First-principles data

[rVV10] orthorhombic PtTe₅ (space group Cmmm, no. 65): density of states within about 0.2 eV of the Fermi level = 0.338 states/eV per atom
[DFT (r2SCAN)] rhombohedral Mg₂CdHg₂Te₅ (space group R3m, no. 160): lowest optical phonon at the zone centre (negative if imaginary) = 17.65 cm⁻¹
[r2SCAN+D3(BJ)] trigonal Nb₃Sn₂S₅Se₅ (space group P3m1, no. 156): density = 5.350 g/cm³, mean distance to the nearest neighbour = 2.565 Å, lattice constant a = 3.566 Å, lattice constant c = 30.20 Å, mean distance from the Nb site to its 6 nearest neighbours = 2.562 Å
[hybrid DFT (HSE06)] orthorhombic HfTiNi₆ (space group Cmmm, no. 65): density of states within about 0.2 eV of the Fermi level = 0.361 states/eV per atom
[PET-MAD-S 1.6+D3(BJ) (machine-learned potential)] 1T-tin diselenide (space group P3̄m1, no. 164), +2.25% [11̄00] uniaxial strain: mean lattice thermal conductivity at 300 K = 4.974 W/(m K), lattice thermal conductivity across the c axis at 300 K = 6.849 W/(m K), lattice thermal conductivity along the c axis at 300 K = 1.223 W/(m K), mean lattice thermal conductivity at 300 K with a single isotope of each element = 5.051 W/(m K) [experiment: unstrained SnSe2 (P-3m1): thermal conductivity = 0.9 W/(m K) (single crystal, along c, 300 K, laser flash), thermal conductivity = 6.9 W/(m K) (single crystal, in the basal plane, 300 K, laser flash)]
[AM05] orthorhombic MgAg₂SiS₄ (space group Pmn2₁, no. 31): formation energy = -0.61 eV/atom
[EAM (force field)] cubic TiCu₂Al (space group Fm3̄m, no. 225): lowest optical phonon at the zone centre (negative if imaginary) = 152.5 cm⁻¹
[DFT-PBEsol] tetragonal SrMgCuSi₂ (space group I4̄m2, no. 119): volume = 19.1 Å³/atom